Simulation summary

With GW (G0W0@PBE), we obtain for LuScO<sub>3</sub> (space group P3m1) (remark: doubtful) a calculated electronic band gap of 4.50 eV.
Calculations on NbWO<sub>4</sub> (space group Cmmm) with LDA yield a calculated electronic band gap of 0.00 eV.
With LDA, we obtain for Tl2BiAsSnS6 (space group P3) a calculated electronic band gap of 0.66 eV.
With GGA-PBEsol, we obtain for L12 LuAl3 (space group Pm-3m) (-1% biaxial strain in the (001) plane) a calculated electronic band gap of 0.00 eV. Experimentally, unstrained LuAl3 (Pm-3m) has a band gap of 0 eV (a metal, no gap).
Calculations on a 2D sheet of CdGeCl<sub>6</sub> with HSE06+D3(BJ) yield a calculated electronic band gap of 3.92 eV.
With HSE, we obtain for defect chalcopyrite CdIn<sub>2</sub>Te<sub>4</sub> (+1.6% strain along [001], no Poisson relaxation) a calculated electronic band gap of 1.54 eV. When unstrained CdIn2Te4 (I-4) is measured, the band gap is 1.15 eV (293 K, indirect, unpolarized, optical absorption).
Calculations on SnSi<sub>3</sub>O<sub>8</sub> (space group C2) with PBE0@PBE yield a calculated electronic band gap of 6.20 eV.
With WC, we obtain for NaNbO<sub>3</sub> (space group R3m) a calculated electronic band gap of 2.40 eV. Experimentally, NaNbO3 (Pbcm) has a band gap of 3.48 eV.
With LDA, we obtain for Sc<sub>3</sub>GaO<sub>6</sub> (space group R3) a calculated electronic band gap of 4.23 eV.
With HSE, we obtain for TiWO<sub>5</sub> (space group I4mm) (pressure: 9 GPa) a calculated electronic band gap of 2.18 eV.
With GGA-PBE, we obtain for Fe<sub>2</sub>PtMn<sub>9</sub> (space group P4/mmm) (+3% uniaxial strain parallel to [100]) a calculated electronic band gap of 0.00 eV.
Calculations on Sn<sub>2</sub>SSe<sub>3</sub> (space group P-3m1) (P-3m1-ordered, unlike-pair fraction 12%) with HSE06@PBE yield a calculated electronic band gap of 1.31 eV.
Calculations on KLaHf<sub>2</sub>O<sub>6</sub> (space group Fm-3m) (pressure: 9 GPa) with HSE06@PBE yield a calculated electronic band gap of 5.03 eV.
With WC, we obtain for TaNbAs2 (space group Imm2) (+0.8% biaxial strain in the (100) plane) a calculated electronic band gap of 0.00 eV.
Calculations on Cd<sub>2</sub>SSe (space group P6<sub>3</sub>mc) with GGA-PBE yield a calculated electronic band gap of 0.63 eV.
Calculations on CoNiGeSi (space group P21) (-2% biaxial strain in the (001) plane) with GGA-PBE yield a calculated electronic band gap of 0.00 eV.
With GW (G0W0@PBE), we obtain for Ga2AlP3 (space group P3m1) (+1% uniaxial strain along [0001]) a calculated electronic band gap of 2.18 eV.
With HSE06@PBE, we obtain for Ge<sub>3</sub>Si<sub>3</sub>N<sub>8</sub> (space group Pm) (+0.8% isotropic strain within the (010) plane) a calculated electronic band gap of 4.72 eV.
With GGA-PBEsol, we obtain for a 2D sheet of Bi<sub>2</sub>S<sub>3</sub> a calculated electronic band gap of 1.00 eV.
With B3LYP, we obtain for TiO<sub>2</sub> (space group P6<sub>2</sub>22) (+1% isotropic strain within the (10-10) plane) a calculated electronic band gap of 5.08 eV. When unstrained TiO2 (anatase, I41/amd) is measured, the band gap is 3.2 eV (bulk value).
Calculations on Sr<sub>2</sub>SnPbO<sub>6</sub> (space group P4mm) with r²SCAN yield a calculated electronic band gap of 0.38 eV.
With PBE+D3(BJ), we obtain for As<sub>2</sub>AlB<sub>3</sub>N<sub>6</sub> (space group P3m1) (pressure: 8 GPa) a calculated electronic band gap of 0.00 eV.
Calculations on W<sub>4</sub>S<sub>7</sub>Se (space group P3m1) with PBE0@PBE yield a calculated electronic band gap of 1.85 eV.
With GGA-PBE, we obtain for CuGaSe2 (space group P4/mmm) (+3% uniaxial strain along [001]) a calculated electronic band gap of 0.00 eV. When unstrained CuGaSe2 (I-42d) is measured, the band gap is 1.68 eV (bulk).
Calculations on ScAlN<sub>2</sub> (space group P-3m1) with LDA yield a calculated electronic band gap of 0.21 eV.
With HSE06@PBE, we obtain for BaAl<sub>2</sub>HfO<sub>6</sub> (space group P4/mmm) (pressure: 5 GPa) a calculated electronic band gap of 3.85 eV.
With HSE06@PBE, we obtain for WMoS<sub>4</sub> (space group P-6m2) a calculated electronic band gap of 1.41 eV. Measurements on WMoS4 (alloy, P63/mmc) find a band gap of 1.4 eV (photoluminescence at ambient conditions).
With GW (G0W0@PBE), we obtain for RbBr (space group Pm-3m) a calculated electronic band gap of 6.88 eV. Experiment gives RbBr (rock salt, Fm-3m) a band gap of 7.2 eV (mostly low-temperature values).
With LDA, we obtain for PbSb (space group P-6m2) a calculated electronic band gap of 0.00 eV. When PbSb (phase not stated) is measured, the band gap is 0 eV (a metal, no gap).
With HSE06@PBE, we obtain for CdMgZn<sub>2</sub>Se<sub>4</sub> (space group P-42m) a calculated electronic band gap of 2.10 eV.
With GGA-PBEsol, we obtain for IrCo<sub>3</sub> (space group P-6m2) (+2% isotropic strain within the (0001) plane) a calculated electronic band gap of 0.00 eV.
With HSE06@PBE, we obtain for In<sub>3</sub>GaP<sub>4</sub> (space group Pmm2) (+3% isotropic strain within the (001) plane) a calculated electronic band gap of 1.21 eV. Experimentally, In0.75Ga0.25P (P63mc) has a band gap of 1.6 eV (nanostructure, 10 K, photoluminescence assigned to band-to-band emission).